DFT results

Mo₂RuCo (space group P4/mmm) by r2SCAN => DOS near E_F (about ±0.2 eV) 0.890 states/eV per atom, average electron speed at the Fermi level 4.837 10⁵ m/s, polycrystalline shear modulus in the Voigt-Reuss-Hill approximation 123.6 GPa, Young's modulus E in the Hill approximation 323.9 GPa, stiffness matrix element C11 519.5 GPa, stiffness matrix element C12 106.8 GPa
HgZnTe₂ (space group P3m1), under biaxial strain of +1.5% in the (0001) plane by PBE => a-axis lattice constant 4.593 Å, lattice constant c 7.407 Å, density 6.396 g/cc, average nearest-neighbor distance ⟨d_NN⟩ 2.749 Å, minimum first-shell coordination distance d_min of Te 2.686 Å, first-shell Te bond distance (max.) 2.864 Å
AlN by PBE => volume 10.7 Å³/atom [measured: volume 10.43 Å³/atom (diffraction)]
NbTa₂O₆ (space group P-3m1) by PBE => DOS near E_F (about ±0.2 eV) 0.553 states/eV per atom
HoEuNi₈B₂ (space group P6/mmm) by PBE+U (remark: 4f levels left out) => calculated band gap on the k-point mesh, which may exceed the true gap (0 if below 0.1 eV) 0.00 eV
CdZnSn2O6 (space group R3) by PBE (remark: without LO-TO splitting) => highest optical phonon frequency at Γ 579 1/cm
FeCoCuPb (space group F-43m) by PBEsol => ΔE_f 0.40 eV per atom
CaCdAsBr (space group P-6m2) by PBEsol (remark: doubtful) => stiffness matrix element C44 8.71 GPa, Poisson's ratio (Voigt–Reuss–Hill average) 0.378, longitudinal sound velocity v_l (polycrystalline) 3.539 km/s, aggregate shear-wave velocity V_S 1.566 km/s, Debye temperature from elastic wave velocities 169.6 K
Hf₄PtSi₃ (space group Pm), under biaxial strain of +1.5% in the (001) plane by LDA => DOS near E_F (about ±0.2 eV) 0.598 states/eV per atom
Ge by AM05 => volume 22.9 Å³/atom [measured: volume 22.64 Å³/atom (298 K, diffraction)]
cinnabar-type HgSe (space group P3221) by PBE+D3(BJ) => a-axis lattice constant 4.280 Å, lattice constant c 9.769 Å, density 8.985 g/cc, average nearest-neighbor distance ⟨d_NN⟩ 2.554 Å, minimum first-shell coordination distance d_min of Hg 2.554 Å, first-shell Hg bond distance (max.) 2.554 Å [measured: HgSe (F-43m): density 8.25 g/cm³ (300 K)]
Ti₂ZrS₆ (space group P-3m1) by r²SCAN+D3(BJ) => volume 20.3 Å³/atom
GeSi₃ (space group P2/m), uniaxial strain ∥ [100]: +0.5% by PBE => calculated E_g^dir 0.467 eV
Sc₅GaN₆ (space group P4/mmm) by PBEsol => density 4.782 g/cc, average nearest-neighbor distance ⟨d_NN⟩ 2.186 Å, a-axis lattice constant 3.146 Å, lattice constant c 13.28 Å, mean distance between the gallium site and the 6 closest atoms 2.200 Å
IrWO₅ (space group Amm2) by PBEsol => DOS near E_F (about ±0.2 eV) 0.250 states/eV per atom, polycrystalline shear modulus in the Voigt-Reuss-Hill approximation 90.38 GPa, Young's modulus E in the Hill approximation 239.1 GPa, Poisson's ratio (Voigt–Reuss–Hill average) 0.323, longitudinal sound velocity v_l (polycrystalline) 6.453 km/s, aggregate shear-wave velocity V_S 3.301 km/s
FeCo₂NiB₂ (space group Cm) by LAK => magnetic moment 1.05 μ_B/atom